When VC (space group P-6m2) is calculated with WC, the net magnetic moment μ is 0.32 μB/atom.
When 4H-germanium (space group P6_3/mmc) (under biaxial strain of +4.5% in the (0001) plane) is calculated with DFT (PBE), the elastic strain energy is 38.77 meV per atom and the mean in-plane stress σ∥ (positive = tensile) is 5.395 GPa.
When In5Ga3O12 (space group P1) ((001) plane strained biaxially by +2%, remaining dimensions unchanged) is calculated with DFT (PBE), the average electron effective mass is 0.12 mₑ.
When BeCdO2 (space group P3m1) is calculated with AM05, the formation energy from the elements is -1.60 eV atom⁻¹.
We ran DFT-LDA on a sheet of GeAs2S2Te2 and found that its average nearest-neighbor distance ⟨dNN⟩ is 2.631 angstrom, its height difference Δz between the highest and lowest atoms is 9.610 angstrom, its a-axis length is 3.818 angstrom and its average distance from the As site to its 3 nearest neighbors is 2.538 angstrom.
We ran DFT (PBEsol) on TiNbSi4 (space group Amm2) (+1.5% uniaxial deformation along [001]) and found that its calculated band-gap energy is 0.00 eV.
When R8 elemental silicon (space group R-3) (under biaxial strain of -2% in the (0001) plane) is calculated with spline MEAM (force field) (remark: doubtful: this method may have relaxed the cell to another structure than the given one; without LO-TO splitting), the highest Γ-point phonon frequency is 606 cm⁻¹. When unstrained Si (Fd-3m) is measured, the highest zone-centre phonon is 520 cm⁻¹ (Raman scattering).
We ran DFT-LDA on Cd3Hg3Se2Te4 (space group P3m1) (remark: doubtful: it includes the strain energy of another functional's geometry) and found that its formation energy from the elements is -0.29 eV atom⁻¹.
When Sn2SSe (space group P4/mmm) (using the Pb2SSe cell parameters) is calculated with DFT-LDA, the average nearest-neighbor distance ⟨dNN⟩ is 2.976 angstrom and the average distance from the Sn site to its 6 nearest neighbors is 2.977 angstrom.
When hafnium zirconate (HfZrO4) (space group P-4m2) (+1.6% uniaxial deformation along [110]) is calculated with DFT (PBE), the a-axis length is 3.627 angstrom, the lattice parameter c is 5.244 angstrom, the mass density is 8.033 g/cc, the average nearest-neighbor distance ⟨dNN⟩ is 2.077 angstrom, the minimum first-shell distance around O is 2.072 angstrom and the distance from O to its farthest first-shell neighbor is 2.082 angstrom.
When PbTe (space group Fm-3m) is calculated with r2SCAN+rVV10, the compression modulus is 45 GPa. Experiment gives it a bulk modulus of 45.6 GPa (rock salt, 0 K, ultrasonic wave velocity in single crystal).
When PdNi2 (space group Immm) (-0.75% uniaxial deformation along [001]) is calculated with MEAM (force field), the atomic volume is 12.4 Å^3/atom.